First-principles data

1. Cu2HgCl4 [P-42m]: HSE06 computed lowest direct bandgap 1.72 eV, ρ_calc 4.45 g/cm³, energy relative to the most stable decomposition products 21 meV per atom
2. CoTiAs2O6 [P-31c]: r2SCAN+U atomic volume 14.3 Å³ per atom
3. K4CrMoO8 [P21/m]: G0W0 from r2SCAN offset of the lowest direct bandgap above the fundamental bandgap in one-shot GW before excitonic corrections 0.03 eV
4. Sm2Zn17 [R-3m]: r2SCAN atomic volume 15.7 Å³ per atom [lab value: volume 16.31 Å³/atom (diffraction)]
5. Ba3RhSe5 [P63/mcm], spin polarisation off: r2SCAN formation energy -1.64 eV/atom
6. CoFeO3 [R3c]: r2SCAN+U formation energy -1.40 eV/atom
7. Ir2O2(BO3) [C2/c]: PBEsol net magnetization 0.00 μB/atom
8. LuPdCd [P-62m]: r2SCAN atomic volume 20.6 Å³ per atom
9. K2CoPdF6 [P4/m], element: Pd: PBEsol+U+V average U value from linear response theory 5.92 eV, metal–ligand Hubbard ⟨V⟩ (LR) 1.35 eV, d character of the VBM (PBEsol+U+V) 40 %
10. Li6AsI3 [P63mc]: HSE06 computed VBM–CBM gap 2.65 eV
11. SbPO4 [P21/m]: r2SCAN+U ρ_calc 4.29 g/cm³, energy relative to the most stable decomposition products -109 meV per atom [lab value: density 4.45 g/cm³ (X-ray density)]
12. KCu3Cd(CN)6 [R3]: r2SCAN ρ_calc 2.43 g/cm³, energy relative to the most stable decomposition products 293 meV per atom, cohesive energy E_c 4.98 eV/atom